Simulation summary

- triclinic MnO14Rb3Rh2Sn4 (P-1, #2): HSE06 computed bandgap energy 3.1 eV
- rhombohedral Al3CuTi2 (R-3m, #166): r²SCAN computed bandgap energy 0.0 eV
- orthorhombic InNa3Sb2 (Ibam, #72): HSE06 computed bandgap energy 0.6 eV
- monoclinic AgGa2LiO4 (Pc, #7): HSE06 computed bandgap energy 2.6 eV
- triclinic Cl10Cr2F2KTl3V2 (P1, #1): HSE06 computed bandgap energy 2.6 eV
- orthorhombic Ag3B5O9 (P2_12_12_1, #19): HSE06 computed bandgap energy 3.2 eV
- tetragonal F4S3Zn5 (P-4m2, #115): DD-r2SCANH with spin-orbit coupling computed bandgap energy 5.2 eV
- monoclinic O47SeTe16 (C2, #5): r2SCANh computed bandgap energy 0.8 eV
- monoclinic Bi2Ca3I2Mg (Cc, #9): r²SCAN computed bandgap energy 1.6 eV
- monoclinic MoO10TiV2 (Pc, #7): HSE06 computed bandgap energy 3.3 eV
- Sr8Bi3SbTe2 (P1): HSE06 computed bandgap energy 1.6 eV
- triclinic Ba5F21Mo4O9Ta (P1, #1): HSE06 computed bandgap energy 5.0 eV
- zinc-blende BeS (F-43m): HSE06+D3 computed bandgap energy 4.0 eV [observed: band gap 5.5 eV]
- triclinic BrF32K15N16O16 (P1, #1): r2SCANh computed bandgap energy 3.4 eV
- rhombohedral perovskite GaLaO3: HSE06 computed bandgap energy 5.5 eV [observed: GaLaO3 (Pnma): band gap 4.4 eV]
- Sc7C5 (C2/m): r2SCAN+rVV10 computed bandgap energy 0.0 eV